Computed values

CrGeTe₂ [P3̄m1], (101̄0)-oriented surface, film 3.6 angstroms in thickness by PBE => mean distance to the nearest neighbour 2.829 Å, distance between the film's outermost nuclei 2.081 Å, shortest distance between two atoms 2.773 Å
AlIn₂O₆Sc [P6̄m2], point defect Va_Sc×, 40-atom supercell, referenced to the pure elements by SevenNet-0 (machine-learned potential) => defect formation energy 12.84 eV
NaAgSn [P63/mmc] by PBE => density of states within about 0.4 eV of the Fermi level 0.385 states/eV per atom
diamond (C) by LDA => bulk modulus 466 GPa [experiment: bulk modulus = 444.8 GPa (diamond, single crystal, natural isotopic composition, 1.1% 13C, Brillouin scattering)]
GeSb₂Te₄ [R3m] by rev-vdW-DF2 => theoretical band gap 0.23 eV
Hg₆SSe₂Te₃ [P3m1], point defect Va_Hg× (site 6 of 6), 36-atom supercell, referenced to the pure elements by PBEsol => defect formation energy 1.51 eV
Sb4Se3Te3 [Pm], sheet, 1 layer by PBE+D3(BJ) => theoretical band gap 0.53 eV [experiment: bulk Sb2Se1.5Te1.5 (alloy): optical gap = 0.09 eV (optical properties)]
LaY [R3m], (11-20) surface, 3.7 Å film by PBE => work function 2.75 eV
C₃NTi₂Zr₂ [R3m] by r2SCAN => lattice constant a 3.195 Å, lattice constant c 31.10 Å
NaS₂ [I4̄2d], point defect P_S (4-fold site), 1 in every 16 substituted by PBE => substitution energy 1.63 eV
Al₃GaN₄ [Pmn2₁], point defect Va_Al× (site 2 of 3), cell size N_atoms = 32 by PBEsol => theoretical widest gap near the Fermi level 2.527 eV, theoretical gap between filled and empty levels 0.599 eV [experiment: Al0.75Ga0.25N (alloy, wurtzite, P63mc): band gap = 5.25 eV (film, 300 K, deep-UV photoluminescence)]
CGe₂O₂ [I4̄m2] by MACE-MPA-0+D3(BJ) (machine-learned potential) => shear modulus (Hill average) 58.38 GPa, Young's modulus (Hill average) 146.4 GPa, elastic constant C11 287.0 GPa, elastic constant C12 33.20 GPa, elastic constant C13 60.38 GPa, elastic constant C33 101.3 GPa